Crystal	Space group	Case	Method	Mean atomic volume [A^3/atom]	experiment
L12 Pt3In	#221	-	DFT (PBE)	17	volume = 15.86 Å³/atom (diffraction)
ZnCdW2O8 (zinc cadmium tungsten oxide)	#3	-	DFT (PBE)	12	-
W2MoO9 (tungsten molybdenum oxide)	#65	-	PET-MAD-S 1.6 (machine-learned potential)	15	-
Hf2ZrTiO8	R3m	-	r²SCAN+D3(BJ)	10	-
Ca3GeS	#62	-	DFT-LDA	26	-
GeSSe	#156	-	r²SCAN+D3(BJ)	21	-
GaAlAsSb	#156	+1% uniaxial strain along [1-100]	r2SCAN meta-GGA	26	-
La2FeScO6	P4/mmm	at 10 GPa	DFT (PBE)	12	-